First-principles data

Within PBE, a neutral P vacancy (site 5 of 6) in InGa5P6 (P1) (24-atom cell) is found to have an average nearest-neighbor outward relaxation at the defect site of -0.169 Å and a largest displacement magnitude among host-lattice atoms of 0.610 Å.

Experimentally, GaTe (C2/m) has a band gap of 1.67 eV (nanostructure, 4 layers, room-temperature photoluminescence peak). Within r2SCAN+rVV10, a sheet of GaTe (R3m) (3 layers) is found to have a calculated VBM–CBM gap of 0.81 eV.

Na₂ZnGeO₄ (C222₁) was studied in SCAN, where its calculated minimum direct energy gap equals 3.226 eV.

The (110) surface of Cr (Im-3m) (8.0 Å film) was studied in PBEsol (remark: doubtful), where its nearest-neighbor distance averaged over all atoms equals 2.385 Å, its distance between the top and bottom atomic planes of the slab equals 5.860 Å and its shortest interatomic distance equals 2.385 Å.

Within BLYP, a neutral Al vacancy (V_Al) in PtCuAl₄ (I422) (24-atom cell) is found to have a D(E) averaged from about 0.4 eV below to about 0.4 eV above E_F of 0.380 states/eV per atom.

Within PBE, Ta₂NbAl₉ (C2/m) is found to have a D(E) averaged from about 0.4 eV below to about 0.4 eV above E_F of 0.162 states/eV per atom.

HfSnO₄ (Pmma) was studied in PBEsol, where its average high-frequency dielectric constant equals 3.038 and its orientationally averaged refractive index in the long-wavelength limit equals 1.743.

HfTa₃Si₄ (Pmm2) was studied in PET-OMat-S (machine-learned potential), where its volume per atom equals 16.6 Å³ per atom.

a (11-20)-oriented Rb₂PdC₂ surface (P-3m1) (8.0 Å film) was studied in PBEsol, where its valence band maximum below the vacuum level equals 2.77 eV.

The (001) surface of TiNbN2 (I41/amd) (10.7 Å film) was studied in PBE (remark: doubtful: it includes the strain energy of another functional's geometry), where its surface energy σ equals 1.21 J m-2.

Within PW91, a (110)-oriented HfTaNbC₃ surface (I4mm) (9.1 Å film) is found to have a work function Φ of 3.52 eV.

Within LDA, a (11-20)-oriented Ge₃C surface (P3m1) (7.3 Å film) (remark: doubtful: it includes the strain energy of another functional's geometry) is found to have a surface energy σ of 0.65 J m-2.

a (100)-oriented MnP-type nickel monosilicide surface (Pnma) (12.7 Å film) was studied in PBEsol, where its nearest-neighbor distance averaged over all atoms equals 2.262 Å, its distance between the top and bottom atomic planes of the slab equals 11.72 Å and its shortest interatomic distance equals 2.221 Å.

Within RPBE, GaBNSb (R3m) is found to have a calculated VBM–CBM gap of 0.00 eV.

When bulk SiC (2H, P63mc) is measured, the band gap is 3.33 eV. a (10-10)-oriented wurtzite silicon carbide surface (10.7 Å film, hydrogen-capped) was studied in HSE06@PBE, where its calculated VBM–CBM gap equals 3.74 eV.

ordered Sc₀.₄Ga₀.₂Al₀.₄N (Imm2) was studied in PBEsol, where its calculated VBM–CBM gap equals 2.48 eV.

Within HSE06@PBE, an ultrathin sheet of In₃Se₂S (Cm) (2 layers) is found to have a calculated VBM–CBM gap of 1.82 eV.

ordered CrMo₀.₅W₀.₅N₂ (P2/m) was studied in PET-OMat-S (machine-learned potential), where its ΔE_mix vs. P-3m1 CrMoN₂ and P-3m1 CrWN₂ equals -1.594 meV/atom.

Experimentally, ZrO2 (monoclinic, P21/c) has a formation enthalpy of -1094.8 kJ/mol (298 K). anatase-type ZrO2 (I41/amd) was studied in PBE, where its enthalpy of formation equals -3.45 eV atom⁻¹.

ordered InP₀.₅Sb₀.₅ (R3m) was studied in PBEsol (remark: doubtful: it includes the strain energy of another functional's geometry), where its enthalpy of formation equals -0.09 eV atom⁻¹.

In experiments on HfO2 (phase not stated), the electron affinity is 2.5 eV. The (001) surface of monoclinic HfO2 (P21/c) (7.8 Å film) was studied in PBEsol, where its electron affinity χ equals 3.02 eV.

Within r2SCAN+D3(BJ), a sheet of NaNbCl6 (P21/c) (2 layers) is found to have a cleavage energy of 0.23 J m-2.

Cl at the I position (Cl_I) in InVP₂I₂ (P-6m2) (1 in 8) was studied in PBE+D3(BJ), where its ΔE_sub equals -0.55 eV.

A sheet of TaWSe4 (Cm) (1 layer) was studied in PBE (remark: doubtful: it includes the strain energy of another functional's geometry), where its enthalpy of formation equals -0.67 eV atom⁻¹.

a (11-20)-oriented ordered LiZnP₀.₅As₀.₅ surface (R3m) (6.2 Å film) was studied in r2SCAN, where its electron affinity χ equals 3.38 eV.

Within optB88-vdW, Si₂GeC (Cm) is found to have a D(E) averaged from about 0.2 eV below to about 0.2 eV above E_F of 0.122 states/eV per atom.

a (100)-oriented TaMn surface (Cmmm) (11.1 Å film) was studied in PW91 (remark: doubtful), where its work function Φ equals 3.06 eV.

Within r2SCAN, a neutral Ca vacancy (V_Ca) in Li₂CaSiO₄ (lithium calcium silicate) (I-42m) (32-atom cell) is found to have an average nearest-neighbor outward relaxation at the defect site of 0.122 Å and a largest displacement magnitude among host-lattice atoms of 0.142 Å.

Within revPBE, a (11-20) slab of LaLuO₃ (lanthanum lutetium oxide) (P3m1) (7.5 Å film) is found to have an electron affinity χ of 0.51 eV.

Cr₂CN (P-3m1) was studied in PBE, where its enthalpy of formation equals -0.17 eV atom⁻¹.

a (101)-oriented CoPtSi₄ surface (P4/mmm) (6.4 Å film) was studied in PBE, where its surface energy σ equals 1.03 J m-2.

a (11-20)-oriented PbSnSSe surface (R3m) (6.4 Å film) was studied in PET-OMat-S (machine-learned potential), where its surface energy σ equals 0.39 J m-2.